ScNbO₄ (P-4m2, No. 115) by r2SCAN+D3(BJ)-ATM => V/N 10.5 Å3/atom
gray selenium (Se) by PET-OMat-S+D3(BJ) (machine-learned potential) => C44 30.15 GPa [measured: C44 = 18.3 GPa (at room temperature, on a single crystal)]
HfZr₂Ti₃N₆ (Cm, No. 8), +1.5% (001) biaxial strain by DFT (PBEsol) => V/N 10.8 Å3/atom
TaW₂S₃Se₃, nanosheet by PBE+SOC => D(E) averaged from about 0.2 eV below to about 0.2 eV above EF 0.352 states/eV per atom
NiAs₂ (Pa-3, No. 205), at the lattice parameters of PtAs₂ by PET-OMAD-S (machine-learned potential) => VRH shear modulus G 38.27 GPa, Hill-averaged Young's modulus 96.19 GPa, C11 132.0 GPa, C12 32.79 GPa, C44 32.15 GPa, Voigt-Reuss-Hill Poisson ratio ν_VRH 0.257
CuPtMn₂ (F-43m, No. 216) by AM05 (remark: not the ground state) => ⟨vF⟩ 2.432 10⁵ m/s, highest spin magnetic moment among all atomic sites 3.455 Bohr magnetons
Na₃GdBr₆ (R3, No. 146), uniaxial strain ∥ [0001]: +1.5%, transverse dimensions constant by DFT (PBE) => mean nearest-neighbour (NN) spacing 2.894 Å, distance from bromine to the closest atom in its first coordination shell 2.846 Å, maximum first-shell Br–neighbour separation r_max 3.138 Å
Sr₂ZnN₂ (I4/mmm, No. 139), +2% (001) biaxial strain by PET-MAD-S 1.6 (machine-learned potential) => V/N 19.5 Å3/atom [measured: unstrained Sr2ZnN2 (I4/mmm): volume = 19.24 Å³/atom (diffraction)]
TaPd₅ (F-43m, No. 216), at the lattice parameters of HfPd₅ by r2SCAN meta-GGA => D(E) averaged from about 0.2 eV below to about 0.2 eV above EF 0.505 states/eV per atom
PbSi₃C₄ (Pmm2, No. 25) by GFN1-xTB (tight binding) => calculated direct band gap 2.319 eV
zinc-blende CdSe (F-43m) by DFT (PBEsol) => calculated bandgap 0.44 eV [measured: band gap = 1.7 eV (zincblende, 300 K)]
IrCo (Pm, No. 6), -2% (010) biaxial strain by PET-OMat-S (machine-learned potential) => strain energy Es 15.69 meV per atom, average of the two in-plane principal stresses (tension taken as positive) -10.11 GPa